Within GGA-PBEsol, trigonal Cu2CdSnO4 (P312) is found to have a volume of 14 Å³/atom.
rock-salt GeSe (Fm-3m) was studied in GGA-PBE, where its volume equals 23 Å³/atom. As measured, GeSe (Pnma) has a volume of 22.57 Å³/atom (diffraction).
Within SevenNet-0 (machine-learned potential), rhombohedral Al2InGaO6 (R3) (-2% biaxial strain parallel to (0001)) is found to have a volume of 10 Å³/atom.
Within CHGNet 0.3.0 (machine-learned potential), trigonal CsYMoWO8 (P3m1) is found to have a volume of 23 Å³/atom.
Within GGA-PBE, orthorhombic SrSnO3 (Imma) (+1.5% biaxial strain parallel to (001)) is found to have a volume of 14 Å³/atom. In experiments on unstrained SrSnO3 (Pnma), the volume is 13.07 Å³/atom (diffraction).
rhombohedral Na2TiWO6 (R3) was studied in GGA-PBE, where its volume equals 12 Å³/atom.
LiNbO3 (C2/m) was studied in r²SCAN, where its volume equals 12 Å³/atom. In the lab, LiNbO3 (R3c) shows a volume of 10.63 Å³/atom (293 K, diffraction).
orthorhombic TaNbP2 (Imm2) was studied in MACE-MPA-0+D3(BJ) (machine-learned potential), where its volume equals 15 Å³/atom.
Zr6CB5 (C2/m) was studied in GGA-PBEsol, where its volume equals 14 Å³/atom.
Ni4CuAl5 (P-6m2) was studied in LDA, where its volume equals 12 Å³/atom.
tetragonal BaPd2CTe (P4mm) was studied in GGA-PBEsol, where its volume equals 21 Å³/atom.
tetragonal CoAgZn2 (P4/mmm) (-1% biaxial strain parallel to (001)) was studied in PET-MAD-S 1.6 (machine-learned potential), where its volume equals 13 Å³/atom.
monoclinic BiPSe4 (Cm) was studied in GGA-PBE, where its volume equals 33 Å³/atom.
Within GGA-PBEsol, 4H-Si is found to have a volume of 20 Å³/atom. Experiment gives Si (Fd-3m) a volume of 20.02 Å³/atom (298 K, diffraction).
Within GGA-PBEsol, GeSiCSn (P3m1) is found to have a volume of 17 Å³/atom.
Within PBE+D3(BJ), trigonal InGaSeTe (P-3m1) is found to have a volume of 30 Å³/atom.
rhombohedral AuGaSeTe (R3m) was studied in BLYP, where its volume equals 32 Å³/atom.
orthorhombic Si2GeO6 (C222) (-2% [100] uniaxial strain) was studied in rigid-ion Morse (force field), where its volume equals 15 Å³/atom.
baddeleyite-type TiO2 (P21/c) was studied in CHGNet 0.3.0 (machine-learned potential), where its volume equals 10 Å³/atom. Experimentally, it has a volume of 8.68 Å³/atom (diffraction).
Within vdW-DF2, tetragonal Zn2SSe (P-4m2) is found to have a volume of 23 Å³/atom.
trigonal Fe6SnGe2Si3 (P3m1) was studied in GGA-PBE, where its volume equals 14 Å³/atom.
Within PBE+D4, cubic Cu2O (Pn-3m) is found to have a volume of 13 Å³/atom. In experiments on it, the volume is 12.97 Å³/atom (diffraction).
Within GGA-PBE, orthorhombic TbFeIn2Al2 (Cmcm) is found to have a volume of 20 Å³/atom.
tetragonal RbN2 (I4/mmm) (-0.75% biaxial strain parallel to (100)) was studied in LDA, where its volume equals 19 Å³/atom.